DFT results

crystal; space group; system; functional; volume [Å³/atom]; expt.
zinc blende GaP; F-43m; -; RPBE; 21.4; volume 20.24 Å³/atom (diffraction)
Be2Mn; P63/mmc; -0.8% biaxial strain in the (0001) plane; DFT (PBEsol); 8.2; -
tetragonal HfSi2C3; I-4m2; -; PET-OMat-S (machine-learned potential); 12.3; -
BaSrZrTiO6; Pmm2; -2.4% uniaxial strain along [001]; rigid-ion Morse (force field); 13.3; -
CsGaS2-mC16; -; -; PET-OMat-S (machine-learned potential); 33.1; volume 30.83 Å³/atom (diffraction)
rhombohedral BiSb3SeTe5; R3m; -1% (0001) biaxial strain; MACE-MPA-0+D3(BJ) (machine-learned potential); 31.0; -
HfNb2N3; P4/mmm; -; AM05; 10.8; -
tetragonal Ga3NSb2; I-4m2; -; DFT (PBE); 23.3; -